Computed values

- CuAl [C2/m], (110) surface, outer planes as cut: Al/Cu/Al/Al at depths of 0.0/0.4/0.8/1.3 Å, axes: 12.1 × 4.1 × 6.9 Å: RPBE//rev-vdW-DF2 (remark: not checked against measurements; the surface reconstructs far from this termination) workfunction 4.30 eV
- Mo3Si [Pm-3n], (210) surface, outer planes as cut: Mo/Si/Mo/Mo4Si at depths of 0.0/0.5/1.1/1.6 Å: optB88-vdW//rev-vdW-DF2 (remark: not checked against measurements) workfunction 4.31 eV
- Al₃Ti intermetallic [I4/mmm, No. 139], (110)-oriented surface, outer planes as cut: Al2/AlTi/Al2/AlTi at depths of 0.0/1.4/2.7/4.1 Å, axes: 3.8 × 3.8 × 8.6 Å: optB88-vdW//rev-vdW-DF2 (remark: not checked against measurements) workfunction 4.30 eV
- Mo [Im-3m, No. 229], (12 5 5) facet, vicinal to (211), no surface reconstruction: RPBE on rescaled PBEsol geometries (remark: not checked against measurements) workfunction 3.83 eV
- NiAl [Pm-3m], (3 3 -1) surface, unreconstructed, vicinal to (110), second lowest-energy edge termination in PBEsol at midway chemical potentials, whose least coordinated atom is Ni with 7 neighbours, with 0.5 fewer Al atoms per period than the crystal and its terraces would have: r²SCAN+rVV10 on rescaled PBEsol geometries (remark: not checked against measurements) workfunction 4.77 eV
- bare RuAl(110): RPBE workfunction 4.59 eV
- Ru(0001) with a 1 ML pseudomorphic Pt cap: RPBE (remark: the added element's arrangement is assumed) workfunction 5.34 eV
- rhodium silicide Rh₂Si [Pnma, No. 62], (111)-oriented surface, outer planes as cut: Si/Rh/Rh/Rh at depths of 0.0/0.6/0.8/1.0 Å, axes: 5.5 × 3.9 × 7.4 Å: optB88-vdW//rev-vdW-DF2 (remark: not checked against measurements) workfunction 5.03 eV
- Cu [Fm-3m, No. 225], (243)-oriented surface, vicinal to (111), no surface reconstruction: DFT (PBEsol) (remark: not checked against measurements) workfunction 4.60 eV; vs lab value: Cu (Fm-3m): work function 4.5 eV (approximate)
- Ir(111) with Bi in a quarter of its top layer: RPBE (remark: the added element's arrangement is assumed) workfunction 3.96 eV
- Pd2Si [P-62m], (10-11) surface, outer planes as cut: Pd/Pd/Pd/Pd at depths of 0.0/0.3/0.6/1.1 Å: r²SCAN+rVV10//rev-vdW-DF2 (remark: not checked against measurements) workfunction 4.61 eV; vs lab value: Pd2Si (P-62m): work function 5.1 eV
- Co [P63/mmc], (0001) surface, unreconstructed: DFT (PBEsol) (remark: not checked against measurements) workfunction 5.11 eV; vs lab value: Co (hcp, P63/mmc): work function 5.1 eV ((0001) face, 300 K, photoemission)